optB86b-vdW gives beta-manganese(II) sulfide a computed band gap E$_g$ of 0.98 eV.

HSEsol gives rubidium iron molybdate (RbFeMo$_2$O$_8$) (P$\bar{3}$m1) a computed band gap E$_g$ of 3.88 eV.

MS2 predicts that Ag$_8$GeS$_6$ (Pna2$_1$) (remark: it relaxed far from the starting structure) has a computed band gap E$_g$ of 0.78 eV. Measurements on Ag8GeS6 (Pna21) find a band gap of 1.39 eV (single crystal, photocurrent quantum yield spectra).

r²SCAN0 predicts that copper oxysulfate (Cu$_2$O(SO$_4$)) (C2/m) has a computed band gap E$_g$ of 4.79 eV.

hybrid DFT (HSE06) gives OsTe2 (Pa-3) (on the r2SCAN structure) a computed band gap E$_g$ of 0.49 eV.

an optimally tuned hybrid with spin-orbit coupling predicts that chalcostibite copper antimony disulfide (geometry from r2SCAN plus rVV10 nonlocal correlation) has a computed band gap E$_g$ of 1.54 eV. Measurements on it find a band gap of 1.5 eV (direct, p-type).

revPBE predicts that AsSeI (P2$_1$/c) (remark: it relaxed far from the starting structure) has a computed band gap E$_g$ of 2.14 eV.

SCAN predicts that Tm2CdS4 (Fd-3m) (remark: 4f levels left out) has a computed band gap E$_g$ of 1.55 eV. Experimentally, it has an optical gap of 2.4 eV (spinel, approximate, optical absorption).

evGW0 gives Cs3Bi2I6Cl3 (P-3m1) (on the r2SCAN+rVV10 structure) a computed band gap E$_g$ of 3.64 eV. Experiment gives it an optical gap of 2.07 eV.

G₀W₀@r²SCAN gives hexagonal terbium indate (P6$_3$cm) (r²SCAN-relaxed geometry) (remark: 4f levels left out) a computed band gap E$_g$ of 3.95 eV.

hybrid DFT (HSE06) predicts that LBO (lithium triborate) has a computed band gap E$_g$ of 8.32 eV. In experiments on it, the band gap is 7.78 eV (298 K, direct).

r²SCAN0 gives KCu4AsS4 (P21) (on the r2SCAN structure) a computed band gap E$_g$ of 3.09 eV.

PBE+D3 gives rutile-type osmium dioxide a computed band gap E$_g$ of 0.00 eV.

B3LYP gives RbCuZrS3 (Cmcm) a computed band gap E$_g$ of 1.98 eV. In experiments on it, the band gap is 1.44 eV (diffuse reflectance).

HSE06+D3 predicts that orthorhombic silicon diselenide has a computed band gap E$_g$ of 2.45 eV. Experiment gives SiSe2 (phase not stated) a band gap of 2.4 eV.

G₀W₀@PBE gives BaPd(IO$_3$)$_4$ (P1) (r²SCAN-relaxed geometry) a computed band gap E$_g$ of 3.76 eV. Experiment gives it a band gap of 1.97 eV (UV-vis diffuse reflectance).

vdW-DF-cx gives karelianite (vanadium(III) oxide) a computed band gap E$_g$ of 0.00 eV. Measurements on V2O3 (monoclinic, antiferromagnetic insulator, C2/c) find a band gap of 0.75 eV (single crystal, optical conductivity).

r²SCANh gives tetragonal CsPb$_2$Br$_5$ (I4/mcm) a computed band gap E$_g$ of 4.01 eV. When it is measured, the optical gap is 3.4 eV (tetragonal layered, single crystal, UV-vis absorption).

B3LYP gives beta-lithium gallium oxide (r²SCAN-relaxed geometry) a computed band gap E$_g$ of 5.43 eV. In the lab, LiGaO2 (Pna21) shows a band gap of 5.6 eV (powder, optical band gap).

HSE06 with spin-orbit coupling gives Cs$_2$HgSn$_3$Se$_8$ (P2$_1$2$_1$2$_1$) (geometry from r2SCAN plus rVV10 nonlocal correlation) a computed band gap E$_g$ of 1.79 eV. When it is measured, the band gap is 1.96 eV (orthorhombic).

DFT (r2SCAN) predicts that CsGeB3O7 (Pna21) has a computed band gap E$_g$ of 5.44 eV. When it is measured, the band gap is 5.76 eV.

HSE06, corrected for spin-orbit coupling gives chalcopyrite lithium indium telluride a computed band gap E$_g$ of 2.00 eV. Experimentally, it has a band gap of 1.46 eV (chalcopyrite).

r²SCANh gives KGaSnSe$_4$ (I222) (geometry from r2SCAN plus rVV10 nonlocal correlation) a computed band gap E$_g$ of 2.61 eV. Experimentally, KGaSnSe4 (β, monoclinic) has a band gap of 1.73 eV (composition K0.996Ga1.038Sn0.963Se4).

PBE+D3 gives B1 silver(I) chloride a computed band gap E$_g$ of 0.91 eV. In experiments on it, the band gap is 3.25 eV (4.2 K, optical absorption).